First-principles data

At the r2SCAN+D4 level, simple cubic antimony (starting from the R-3m structure) shows a V/N of 29.0 A^3/atom. In the lab, Sb (Pm-3m) shows a volume of 31.55 Å³/atom (diffraction). According to PBE+D3(BJ), HgPbTe2 in R3m ((0001)-plane biaxial strain: +1.2%) has a V/N of 38.1 A^3/atom. At the rigid-ion Morse (force field) level, TiSi2O6 in C2 ((001)-plane biaxial strain: -1.5%) shows a V/N of 14.0 A^3/atom. According to Stillinger-Weber (force field), Cd2Zn2S3Se in P3m1 (-1.5% biaxial strain in the (0001) plane) has a V/N of 22.3 A^3/atom. According to SevenNet-l3i5 (machine-learned potential), WNb3Ti2N6 in P3m1 has a V/N of 10.5 A^3/atom. According to DFT-LDA, V2SnNiO8 in C2/m has a V/N of 11.8 A^3/atom. At the DFT (PBE) level, Co8Mn3Er3B4 in P6/mmm shows a V/N of 12.0 A^3/atom. According to DFT-LDA, Na3Sb in Pmm2 has a V/N of 26.9 A^3/atom. In the lab, Na3Sb (P63/mmc) shows a volume of 29.48 Å³/atom (diffraction). According to DFT (PBE), IrCo in R-3m (+1.6% uniaxial strain along [11-20]) (remark: not the ground state) has a V/N of 13.0 A^3/atom. According to DFT (PBEsol), GaAg2Li in Fm-3m has a V/N of 15.3 A^3/atom. At the PET-OMat-S+D3(BJ) (machine-learned potential) level, alpha-Al2O3 in R-3c shows a V/N of 8.6 A^3/atom. In the lab, Al2O3 (R-3c) shows a volume of 8.50 Å³/atom (diffraction). According to PBE+U, Cr3Ni2Sr5O14 in C2/m has a V/N of 13.3 A^3/atom. At the MS2 level, rock-salt barium telluride in Fm-3m shows a V/N of 43.5 A^3/atom. Experiment gives it a volume of 42.62 Å³/atom (diffraction). According to DFT (PBE), MgCdSe2 in P3m1 has a V/N of 28.3 A^3/atom. At the SevenNet-0 (machine-learned potential) level, In4ScLa3 in I4mm shows a V/N of 29.2 A^3/atom. At the DFT-LDA level, ordered Zr0.5Ti0.5N in P4/mmm shows a V/N of 10.4 A^3/atom.